Simulation summary

Sc2PdSi2 (C2/m), -1.2% uniaxial strain along [001] by DFT-PBEsol (remark: doubtful: the average over energy may be far from the value at the Fermi level itself, and can even change the other way) → DOS within ~0.2 eV of EF 0.705 states/eV per atom
Ba2Fe13O22 (Cmce) by DFT-r2SCAN → average volume per atom 11.1 A^3/atom
Ga2B3N3P2 (I-4m2), at 3 GPa by DFT-PBEsol → average volume per atom 9.8 A^3/atom
MgGeTe2 (P4/mmm) by DFT-HSE06 → formation energy per atom -0.50 eV per atom
cubic BaTiO3 by PET-MAD-S 1.6 (machine-learned potential) → polycrystalline longitudinal elastic wave velocity vl 7.278 km s⁻¹, transverse acoustic velocity vT in polycrystalline form 4.339 km s⁻¹, Debye characteristic temperature from elastic data 612.3 K [expt.: BaTiO3 (P4mm): longitudinal speed of sound 5.5 km/s, transverse speed of sound 3.16 km/s (ceramic, poled, 90° cut to poling axis)]
Sn2Zn3Se3Te2 (R-3m) by DFT-PBEsol → average volume per atom 23.1 A^3/atom
ZrAgSi2 (P4/nmm) by DFT-HSE06 (remark: without LO-TO splitting) → highest-frequency Γ mode without LO–TO splitting 320 cm⁻¹
Ge3SSe3Te2 (P3m1), biaxially strained by -3.6% in the (0001) plane, cell otherwise fixed by rev-vdW-DF2 → DOS within ~0.2 eV of EF 0.412 states/eV per atom, E_strain 26.54 meV per atom, mean in-plane stress σ∥ (positive = tensile) -5.636 GPa
AgHgSI (Pmma), +2.4% biaxial strain in the (001) plane, other dimensions held by DFT-r2SCAN → mean nearest-neighbour distance 2.602 angstrom, min. S–1NN distance 2.404 angstrom, longest center-to-vertex distance in the S coordination polyhedron 2.598 angstrom
Ag3Sn2 (C2/m) by DFT-r2SCAN → DOS within ~0.2 eV of EF 0.322 states/eV per atom
Sr2CrNbO6 (Fm-3m), non-spin-polarized by DFT-r2SCAN → theoretical band gap 0.00 eV [expt.: Sr2CrNbO6 (Fm-3m): band gap 2.36 eV (diffuse reflectance)]
Mg4HgPbSe4Te2 (Cm), ε_biax = +1.5% in the (010) plane by DFT-PBEsol → harmonic average of the effective mass of holes over crystal directions 0.801 m_e, E_strain 1.544 meV per atom, mean in-plane stress σ∥ (positive = tensile) 0.575 GPa